DFT results

When HgAg₂GeS₂Te₂ [C2] is calculated with DFT (r2SCAN), the ρ is 6.103 g/cm^3 and the mean distance to the closest neighbouring atom is 2.480 Å.

We ran DFT-PBEsol on SnSi₅C₆ [R3] (-3% [0001] uniaxial strain, lateral dimensions fixed) and found that its direction-averaged hole mass mh (harmonic mean) is 0.738 m₀, its strain-induced change in total energy is 16.01 meV atom⁻¹ and its longitudinal stress in uniaxial tension (+) or compression (−) is -15.48 GPa.

We ran mTASK on InN [P4₂/mnm] and found that its calculated Eg (direct) is 0.598 eV. Measurements on InN (wurtzite, P63mc) find a band gap of 0.7 eV (298 K, approximate).

When Al₂BaGeO₆ [R3̄] is calculated with SCAN, the calculated band gap Eg is 4.40 eV.

We ran PET-OMAD-S+D3(BJ) (machine-learned potential) on CH7N7O4 [Pc] (at 1 GPa) and found that its average volume per atom is 8.4 Å³ per atom. As measured, CH7N7O4 (Pc) at ambient pressure has a volume of 9.59 Å³/atom (293 K, diffraction).

When ZnN [F4̄3m] is calculated with optB88-vdW, the average volume per atom is 12.1 Å³ per atom.

When SiO₂ [P6₃22] (uniaxial strain ε = -0.8% along [112̄0]) is calculated with TASK, the median optical excitation energy is 17.24 eV.

We ran N12 on Al₃Ni₂ [I4/mmm] and found that its density of states N(E) averaged over approximately EF ± 0.2 eV is 0.253 states/eV per atom.

We ran HSE12s on Ga₂Ni₄YLa [P6̄m2] and found that its elastic modulus C33 is 127.4 GPa, its elastic modulus C44 is 24.85 GPa, its polycrystalline Poisson's ratio ν (Hill average) is 0.330, its longitudinal sound speed in the polycrystalline material is 4.438 km s⁻¹, its aggregate shear-wave velocity VS is 2.234 km s⁻¹ and its elastic-constant Debye temperature TD is 289.3 K.

We ran DFT (r2SCAN) on Fe₆MnGe [P6̄m2] (uniaxial strain ε = +3.6% along [112̄0]) and found that its c is 4.215 Å, its ρ is 7.898 g/cm^3, its mean distance to the closest neighbouring atom is 2.484 Å, its shortest center-to-vertex distance in the Mn coordination polyhedron is 2.506 Å, its maximum first-shell Mn–neighbour separation r_max is 2.904 Å and its average transverse strain is -3.857 %.

When Cd₄NiIrBa₂ [Amm2] is calculated with DFT-PBEsol, the density of states N(E) averaged over approximately EF ± 0.2 eV is 0.555 states/eV per atom.

When Pd₃Ni₃V₂ [Fmmm] is calculated with MACE-MPA-0 (machine-learned potential), the VRH shear modulus G is 99.66 GPa, the isotropic Young's modulus in the Voigt–Reuss–Hill (VRH) scheme is 255.0 GPa, the polycrystalline Poisson's ratio ν (Hill average) is 0.279, the longitudinal sound speed in the polycrystalline material is 5.901 km s⁻¹, the aggregate shear-wave velocity VS is 3.265 km s⁻¹ and the elastic-constant Debye temperature TD is 457.6 K.

We ran MS-B86bl on AlCo₂Ta₂ [P4/mbm] and found that its average volume per atom is 14.2 Å³ per atom.

When Ca2SiS4 [P21/m] is calculated with DFT-PBEsol, the average electron effective mass is 0.59 m₀.

When CaRuAs [P4/nmm] (on the lattice of BaRuAs) is calculated with BEEF-vdW, the density of states N(E) averaged over approximately EF ± 0.2 eV is 0.655 states/eV per atom.

We ran SevenNet-0+D3(BJ) (machine-learned potential) on C2H5Cl [P21/c] (at 3 GPa) (remark: without LO-TO splitting) and found that its top zone-centre optical mode is 3202 cm^-1.